DFT results

| compound | symmetry | case | theory | V/N [Å^3/atom] | measured |
|---|---|---|---|---|---|
| MgPbZn2Se2S2 | Cm | - | GGA-PBEsol | 22.6 | - |
| YCu3Al2 | Cmmm | - | PET-OMat-S (machine-learned potential) | 15.9 | - |
| Ga2Al6N6AsP | Cm | - | MACE-MPA-0 (machine-learned potential) | 13.2 | - |
| double perovskite Ba2MgUO6 | - | +2% (111) biaxial strain | GGA-PBEsol | 14.9 | - |
| Sr2CaBr6 | C2/m | -1.5% uniaxial strain along [001] | PET-OMAD-S+D3(BJ) (machine-learned potential) | 31.2 | - |
| Mg4RhPd2Ag | R-3m | - | GGA-PBEsol | 15.7 | - |
| CH7Ga3O | P-1 | under an applied pressure of 1.5 GPa | rVV10 | 12.7 | - |
| Ag2WBr6 | R-3 | +0.75% (0001) biaxial strain | rev-vdW-DF2 | 27.3 | - |
| SrPt2P2 | I4/mmm | - | r²SCAN | 17.9 | - |
| TlHF2 | R-3m | - | GGA-PBEsol | 19.2 | - |
| C2H12Ga2N2 | P2_1/c | - | rVV10 | 9.5 | - |
| Zn2SiSe4 | I-42d | - | HSE | 23.5 | - |
| CoPdSi | P6_3/mmc | - | SevenNet-l3i5 (machine-learned potential) | 12.4 | - |
| PdAu | R-3m | +3% biaxial strain in the (11-20) plane | r²SCAN | 16.8 | - |
| MgCu2TiS4 | I-4 | - | DFT-LDA | 18.8 | - |
| ordered SnS0.75Te0.25 | Cmmm | under an applied pressure of 2 GPa | r²SCAN | 25.5 | - |
| W2MoCo | R-3m | - | GGA-PBEsol | 14.5 | - |
| Al2B2P3Sb | P3m1 | - | OFR2 | 17.1 | - |
| Ba3ScBi2O9 | P-3m1 | - | r²SCAN | 15.5 | - |
| CaIn2SiO6 | Cc | at 8 GPa | GGA-PBEsol | 12.1 | - |
| Zr3NiLiCuAl3 | P-62c | - | MACE-MPA-0 (machine-learned potential) | 16.5 | - |
| Na2AgRhCl6 | Fm-3m | - | r²SCAN | 24.2 | - |
| Hf2TiIrO8 | C2/m | -4.5% (001) biaxial strain | MACE-MPA-0 (machine-learned potential) | 11.5 | - |
| ordered CuS0.8Te0.2 | I-4 | - | r²SCAN | 18.5 | - |
| La2Cu2AlGa5 | Amm2 | uniaxial strain ∥ [001]: -1.2% | GGA-PBEsol | 18.6 | - |
| CSe2 | P4_2/mnm | under an applied pressure of 3 GPa | SCAN+rVV10 | 23.8 | - |
| Ba3As2Sb | P-62m | -2.4% (10-10) biaxial strain | r²SCAN | 37.9 | - |
| Ti2VW3 | P4/mmm | - | r²SCAN | 15.4 | - |
| Ca2NiGa3Al4 | P-4m2 | - | vdW-DF3-opt1 | 18.6 | - |
| KCo2S2 | I4/mmm | - | r2SCAN+rVV10 | 18.1 | - |
| Ba4ZnO5 | I4 | - | MACE-MPA-0 (machine-learned potential) | 20.0 | - |
| B2 AgSc | - | - | PET-OMat-S (machine-learned potential) | 20.3 | volume = 19.86 Å³/atom (diffraction) |